[PET-MAD-S 1.6 (machine-learned potential)] CdCl₃IRb₂ in Immm: ΔEf = -1.73 eV atom⁻¹
[rev-vdW-DF2] AsKSn in P6₃mc: calculated Eg^dir = 0.441 eV
[DFT (PBE)] Hf₃O₈Zr in Pmm2, vanadium incorporated on the Hf sublattice (site 2 of 2), 1-in-6 replacement: cell length a = 3.539 angstrom, b-axis lattice constant = 7.245 angstrom, c = 5.265 angstrom, mean distance between the dopant and its 4 nearest neighbours = 1.852 angstrom, ΔV/V (per-atom volumes) = -0.495 %
[rSCAN] Br₂ClCsGe in Cm, (010) surface, film thickness 16.0 Å: electron affinity χ = 3.26 eV
[DFT (PBE)] face-centered cubic Cu, (001) surface, film thickness 16.3 Å: surface energy = 1.43 J m⁻²; vs measured: Cu (Fm-3m): mean surface energy 1.72 J/m² (solid at melting point)
[PET-OMAD-S (machine-learned potential)] In2GaAs2Sb in P3m1, (11-20) surface, 6.5 Å film: surface energy = 0.45 J m⁻²
[PBE+D3] Al₂In₃P₅ in Cm, Oᵢ⁰ center, 30-atom supercell, elemental reference states (remark: doubtful: it includes the strain energy of another functional's geometry): E_f = -2.28 eV
[DFT (PBE)] ferroelectric LiTaO3 in R3c, neutral Li-on-Ta antisite, 40-atom cell: calculated max. energy gap near EF = 3.610 eV, calculated energy gap between occupied and unoccupied states = 0.000 eV; vs measured: undoped LiTaO3 (R3c): band gap 4.64 eV (optical absorption edge)
[DFT (PBE)] GeMn₂Si in P2₁, (100) surface, film thickness 13.9 Å: mean density of states in a window of roughly ±0.2 eV centred on EF = 0.666 states/eV per atom, spin polarisation in the vicinity of the Fermi level = -20.68 %, maximum local spin moment = 2.914 μ_B
[DFT (PBEsol)] B2 InPd, (110) surface, film thickness 9.2 Å: electron work function = 4.57 eV
[r2SCAN meta-GGA] MgO₆Sn₂Zn in R3, Bi_Zn center, 1-in-4 replacement: substitution energy E_sub = 3.33 eV
[PET-OMat-S+D3(BJ) (machine-learned potential)] Ga6SeS5 in Cm: average volume per atom = 22.1 Å^3/atom
[SevenNet-0 (machine-learned potential)] Ga₂Y in P6/mmm, (112̄0) surface, film thickness 6.3 Å: surface energy = 1.07 J m⁻²
[DFT (PBE)] Ag₄CaCdI₂N₂ in I4/mmm (remark: doubtful: the cell and its end members may not have kept one structure): E_mix (ref. Ag₂CaNI and Ag₂CdNI, both P4/mmm) = -21.52 meV/atom
[DFT-LDA] A15 AlNb₃: calculated Eg = 0.00 eV; vs measured: band gap 0 eV (a metal, no gap)
[DFT (PBEsol)] CrSi₄W in C2/m, V_Cr⁰ center, 36 atoms per supercell: mean radial displacement of the defect's first coordination shell (positive outward) = -0.020 angstrom, maximum host-atom displacement = 0.056 angstrom
[DFT (PBEsol)] CdHgS₂ in R3m, (112̄0) surface, film thickness 6.2 Å: calculated Eg = 1.28 eV
[SevenNet-0+D3(BJ) (machine-learned potential)] WSeTe in P63mc, P substituting for Se, 1 in 8: substitution energy E_sub = 0.53 eV
[DFT-LDA] orthorhombic N₂SiZn, (010) surface, film thickness 15.6 Å: electron affinity χ = 3.40 eV
[SevenNet-0 (machine-learned potential)] Se₃TeZn₄ in P4̄3m: average volume per atom = 25.1 Å^3/atom
[r2SCAN meta-GGA] GeNi₄Si₃ in Amm2, Al_Si center (6-fold site), with 8.33% aluminum: mean density of states in a window of roughly ±0.4 eV centred on EF = 0.257 states/eV per atom
[HSE06@PBE] MgO₄Sn₃ in I4mm: calculated Eg^dir = 2.551 eV
[DFT (PBE)] W2Mo in Fmmm, (001) surface, 6.7 Å film: surface energy = 3.30 J m⁻²
[PET-OMat-S (machine-learned potential)] CoCu in C2/m: ΔEf = 0.15 eV atom⁻¹